| crystal | space group | case | theory | magnetic moment [μB per atom] | observed |
|---|---|---|---|---|---|
| Mn₂Pd₃Ni | C2/m, monoclinic | - | DFT (PBEsol) | 1.51 | - |
| DyIBr | P2₁/m, monoclinic | using the LaIBr cell parameters | HISS | 1.33 | - |
| Fe₃Sn | P6₃/mmc, hexagonal | - | PBEsol+SOC | 1.64 | net moment 1.7 μB/atom (at 2 K, by SQUID magnetometry, on a single crystal) |
| Mn₂Ga₅ | P4/mbm, tetragonal | under biaxial strain of +3.6% in the (110) plane | r2SCAN meta-GGA | 0.85 | unstrained Mn2Ga5 (P4/mbm): saturation moment per atom 0.3871 μB (magnetisation measurement) |